Calculations on alpha-Zn2V2O7 in C2/c (+3% biaxial strain in the (001) plane, other dimensions held) with r2SCAN0 yield a computed smallest direct gap of 5.282 eV.
Calculations on monoclinic Mg₂LaTaO₆ in P2₁/c with r2SCAN+D3(BJ)-ATM yield a computed smallest direct gap of 4.670 eV.
Calculations on BaCa2P2 in P-3m1 (+1.5% uniaxial strain along [11-20]) with HSE06 hybrid DFT yield a computed smallest direct gap of 2.288 eV, a strain energy per atom of 1.142 meV atom⁻¹ and an axial stress under uniaxial loading (tensile positive) of 0.826 GPa.
With GLLB-SC, we obtain for triclinic SiO₂ in P1 a computed smallest direct gap of 10.42 eV. Experiment gives SiO2 (P42/mnm) an optical gap of 8.75 eV (single crystal, 290 K, optical absorption threshold).
With GW (G0W0@HSE06), we obtain for tetragonal Zr₂SiGeO₈ in I-4m2 a computed smallest direct gap of 7.642 eV.
With HSE06 hybrid DFT, we obtain for tetragonal Ba₂Mg₂P₂O in I4/mmm a computed smallest direct gap of 1.127 eV, a m_h* (harmonic average over directions) of 0.622 m₀, a G_Hill of 34.74 GPa, an E_VRH of 83.00 GPa, a second-order elastic constant C11 of 109.9 GPa and a second-order elastic constant C12 of 45.26 GPa.
Calculations on monoclinic MgAu₂GeS₂Se₂ in C2 with HSE06 hybrid DFT yield a computed smallest direct gap of 2.078 eV.
Calculations on alpha-B in R-3m (-2.4% biaxial strain in the (0001) plane) with OFR2 yield a computed smallest direct gap of 1.332 eV. As measured, B (amorphous) has a smallest direct gap of 2.08 eV (298 K, onset of direct absorption, tentative assignment, 0.37 um film, optical absorption).